{"compound": "HfPd5In4", "space_group": "P4/mmm", "method": "r²SCAN", "cell volume per atom [Å³/atom]": 18}
{"compound": "ordered Mg0.75Cd0.25Br2", "space_group": "R-3m", "method": "r2SCAN+rVV10", "cell volume per atom [Å³/atom]": 27}
{"compound": "La4RhZn", "space_group": "F-43m", "method": "r²SCAN", "cell volume per atom [Å³/atom]": 29}
{"compound": "Ba2Cu3O4Cl2", "space_group": "I4/mmm", "method": "r2SCAN+U", "cell volume per atom [Å³/atom]": 19, "measured": "volume = 19.10 Å³/atom (diffraction)"}
{"compound": "Sc2Mg2CuAgAu2", "space_group": "P-4m2", "method": "r²SCAN", "cell volume per atom [Å³/atom]": 18}
{"compound": "Na3Mn(BO3)(PO4)", "space_group": "P21/m", "method": "r2SCAN+U", "cell volume per atom [Å³/atom]": 12}
{"compound": "Mg4MnNb3N8", "space_group": "R-3m", "method": "r²SCAN", "cell volume per atom [Å³/atom]": 10}
{"compound": "Y4Pd15Bi", "space_group": "P4/mmm", "method": "r²SCAN", "cell volume per atom [Å³/atom]": 17}
{"compound": "Ga5As3Se3", "space_group": "Pmm2", "method": "r2SCAN+rVV10", "cell volume per atom [Å³/atom]": 24}
{"compound": "RbHgSbSe3", "space_group": "P21/c", "method": "r2SCAN+rVV10", "cell volume per atom [Å³/atom]": 31, "measured": "volume = 30.79 Å³/atom (diffraction)"}
{"compound": "SnTc(PO4)2", "space_group": "C2/m", "method": "r²SCAN", "cell volume per atom [Å³/atom]": 13}
{"compound": "K3Ag2PbCl9", "space_group": "P-3m1", "method": "r2SCAN+rVV10", "cell volume per atom [Å³/atom]": 28}
{"compound": "Sr3Pm2PuN6", "space_group": "C2/m", "method": "r²SCAN", "cell volume per atom [Å³/atom]": 17}
{"compound": "Au3GaAl2", "space_group": "P21/m", "method": "r²SCAN", "cell volume per atom [Å³/atom]": 17}
{"compound": "PtGa8O8", "space_group": "Fm-3m", "method": "r²SCAN", "cell volume per atom [Å³/atom]": 12}
{"compound": "La2Mg4RuIr", "space_group": "Amm2", "method": "r²SCAN", "cell volume per atom [Å³/atom]": 23}